Simulation summary

compound	space group	system	theory	V/N [A^3/atom]	experiment
Ag3Cu3Sn2	Pm	-1% biaxial strain in the (100) plane	DFT (PBEsol)	16	-
CdInGaSe4	I-4	-4.5% biaxial strain in the (110) plane	r2SCAN meta-GGA	26	-
GdSc3O6	Cm	-	DFT (PBE)	14	-
thortveitite-type Y2Si2O7	-	-	DFT (PBE)	13	volume 12.92 Å³/atom (280 K, diffraction)
HfZr2TiN4	Pmm2	-	DFT (PBEsol)	11	-
Ge3P4	P31c	-	r2SCAN meta-GGA	22	-
rock-salt RbBr	Fm-3m	-	PET-MAD-S 1.6 (machine-learned potential)	42	volume 40.65 Å³/atom (diffraction)
face-centered cubic Cu	-	-	DFT (PBE)	12	volume 11.79 Å³/atom (293 K, diffraction)
ordered W0.5Mo0.5S1.5Te0.5	P3m1	-	PBE+D3(BJ)	19	-
CeCu3GaAl	P2/m	+2.4% biaxial strain in the (010) plane	DFT-LDA	16	-
In3AlGa2N6	P31m	-3% uniaxial strain along [0001]	MACE-MPA-0 (machine-learned potential)	13	-
MoNi	P4/mmm	-0.8% biaxial strain in the (001) plane	r2SCAN meta-GGA	13	-
ZrSnSi2O8	Pm	-	r2SCAN meta-GGA	10	-
Nb3MoS8	Pmm2	-	vdW-DF-C09	18	-
ordered Hf0.6Zr0.4S0.6Se1.4	P3m1	-	MACE-MPA-0+D3(BJ) (machine-learned potential)	24	-
WMoP3N	Cm	-	DFT (PBEsol)	13	-
CsCl-type AgZn	-	-0.75% biaxial strain in the (001) plane	LAK	17	unstrained AgZn (Pm-3m): volume 15.72 Å³/atom (diffraction)
ordered BaZr0.5Ti0.5O3	P4/mmm	+1.5% biaxial strain in the (001) plane	DFT (PBEsol)	14	-
Y4Sb2Te3	P-43m	-	r2SCAN meta-GGA	41	-
TiTaSi4	F222	+1% biaxial strain in the (010) plane	PET-OMat-S (machine-learned potential)	15	-
ordered ZnSe0.5Te0.5	P-4m2	-	PBE+D4	25	-
Zr4S5SeTe2	P3m1	at 2 GPa	r²SCAN+D3(BJ)	24	-
MnP-type ZrTe	-	-	revTPSS	24	volume 24.20 Å³/atom (293 K, diffraction)
Ca2MnMoO6	R-3m	-	PBE+U	13	-